crystal; symmetry; case; experiment; method; remark; result
orthorhombic sodium germanate (Na₂GeO₃); #36; -; -; DD-r2SCANH with spin-orbit coupling; -; DD-r2SCANH minimum direct gap minus fundamental gap 0.21 eV
SrAgAs; P-6m2; -; -; r²SCAN; -; magnetic moment 0.00 μ_B/atom
Mg2NbN3; C2/c; -; -; r²SCAN; -; computed electronic band gap 0.70 eV
rhombohedral Bi₃IrS₆; #146; -; -; HSE06; -; computed direct band gap 1.50 eV
tetragonal bismuth oxybromide; #129; -; band gap 2.65 eV (powder, diffuse-reflectance absorption edge); HSEsol; -; computed electronic band gap 3.05 eV
rock-salt ScSb; Fm-3m; -; cohesive energy 774 kJ/mol (heats of formation); r²SCAN; -; "crystal density 5.44 g/cm^3; formation energy ΔEcp relative to the most competing phases -228 meV/atom; cohesive energy (E_coh) 4.41 eV/atom; DOS at EF 0.144 per eV per atom"
AgGaSiS4; I-4; -; -; DD-RSH-CAM with spin-orbit coupling; -; computed electronic band gap 4.36 eV
cubic InVF₃; #221; -; -; r2SCAN+U; -; E_form -2.50 eV/atom
Li2SrRu2O7; I4/mmm; -; -; r²SCAN; -; computed electronic band gap 0.65 eV
tetragonal ordered Cs₀.₂Li₀.₈Cl; #115; -; -; r2SCAN+rVV10; -; E_form -2.14 eV/atom
cubic YNi₅; #216; nonmagnetic calculation; YNi5 (P6/mmm): volume 13.65 Å³/atom (diffraction); PBE; -; mean atomic volume 13.4 Å^3/atom
orthorhombic PbGeF₈; #65; compare: mixture; -; BEEF-vdW against the same mixture; relaxed again to an a axis 9% longer than its try's; reaction energy for formation from competing phases with the BEEF-vdW functional -7 meV/atom
CrTaN2; P63/mmc; -; -; r²SCAN; -; "shear elastic modulus 224.8 GPa; Young's modulus E 543 GPa"
monoclinic LiPr₂OsO₆; #14; -; -; r²SCAN; -; E_form -2.65 eV/atom
TiFeAlC; P4/nmm; -; -; r²SCAN; -; "crystal density 5.05 g/cm^3; formation energy ΔEcp relative to the most competing phases 96 meV/atom; cohesive energy (E_coh) 5.65 eV/atom; DOS at EF 0.38 per eV per atom"
trigonal yttrium oxysulfide; -; -; -; PBE; -; mean atomic volume 16.6 Å^3/atom